crystal & symmetry & theory & result & experimental value \\
\hline
BiAgCs$_2$Br$_6$ double perovskite & - & r²SCAN & electronic permittivity 4.60 & - \\
Pt$_3$PdHgS$_5$ & C2, #5 & r²SCAN & electronic permittivity 12.44 & - \\
alpha-V$_2$O$_5$ & Pmmn, #59 & r²SCAN & electronic permittivity 5.01; lowest optical vibration 66 cm⁻¹; highest vibration at Γ, with the longitudinal shift 1109 cm⁻¹; largest principal refractive index 2.43; largest principal Born charge of V 6.62 e & electronic permittivity = 4 \\
LuNbN2 & P63/mmc & r²SCAN & electronic permittivity 18.88; lowest optical vibration at Γ 86 cm⁻¹; highest vibration at Γ, with the longitudinal shift 673 cm⁻¹ & - \\
Cs2AgAuCl6 & I4/mmm & r²SCAN & electronic permittivity 8.82 & - \\
Ac2TiO5 & Pnma & r²SCAN & electronic permittivity 4.06; lowest optical vibration at Γ -183 cm⁻¹; highest vibration at Γ, with the longitudinal shift 830 cm⁻¹ & - \\
TeO2 & P21/c & GGA-PBEsol & electronic permittivity 5.52; lowest optical vibration at Γ 50 cm⁻¹; highest vibration at Γ, with the longitudinal shift 733 cm⁻¹; total width of the hyperbolic ranges 456 cm⁻¹ & TeO2 (alpha, tetragonal paratellurite, P41212): electronic permittivity = 5.38 (single crystal, along c, 300 K, FT-IR reflectance) \\
NaNbSe2 & P63/mmc & r²SCAN & electronic permittivity 11.74; lowest optical vibration at Γ 42 cm⁻¹; highest vibration at Γ, with the longitudinal shift 310 cm⁻¹ & - \\
AgC4N3 & Cmcm & r²SCAN & electronic permittivity 2.57; lowest optical vibration at Γ -13 cm⁻¹; highest vibration at Γ, with the longitudinal shift 2310 cm⁻¹ & - \\
Al$_{10}$SiO$_{17}$ & P6$_3$mc, #186 & HSE & electronic permittivity 2.59; lowest optical vibration at Γ 37 cm⁻¹; highest vibration at Γ, with the longitudinal shift 1269 cm⁻¹ & - \\
InNbWO6 & Imma & r²SCAN & electronic permittivity 5.95; lowest optical vibration at Γ -175 cm⁻¹; highest vibration at Γ, with the longitudinal shift 958 cm⁻¹ & - \\
BaC$_4$O$_4$ & I4/mcm, #140 & HSE & electronic permittivity 3.01; lowest optical vibration at Γ 79 cm⁻¹; highest vibration at Γ, with the longitudinal shift 1871 cm⁻¹ & - \\
Bi$_2$RbF$_7$ & Pmmn, #59 & r²SCAN & electronic permittivity 2.65; lowest optical vibration at Γ 17 cm⁻¹; highest vibration at Γ, with the longitudinal shift 476 cm⁻¹; lowest polar vibration 59 cm⁻¹; static birefringence 2.83 & - \\
MoTe2O7 & P21/c & r²SCAN & electronic permittivity 4.39; lowest optical vibration 40 cm⁻¹; highest vibration at Γ, with the longitudinal shift 949 cm⁻¹; largest principal refractive index 2.18; largest principal Born charge of Mo 6.46 e & - \\
K$_3$V$_3$O$_{14}$As$_2$ & P31m, #157 & r²SCAN & electronic permittivity 3.58; lowest optical vibration -25 cm⁻¹; highest vibration at Γ, with the longitudinal shift 1058 cm⁻¹; polar coupling factor 1/ε∞ − 1/ε0 0.207 & - \\
Sr$_2$OCN$_2$ & R$\bar{3}$m, #166 & r²SCAN & electronic permittivity 3.25; lowest optical vibration at Γ 75 cm⁻¹; highest vibration at Γ, with the longitudinal shift 2219 cm⁻¹; mean frequency of the polar vibrations 210 cm⁻¹ & - \\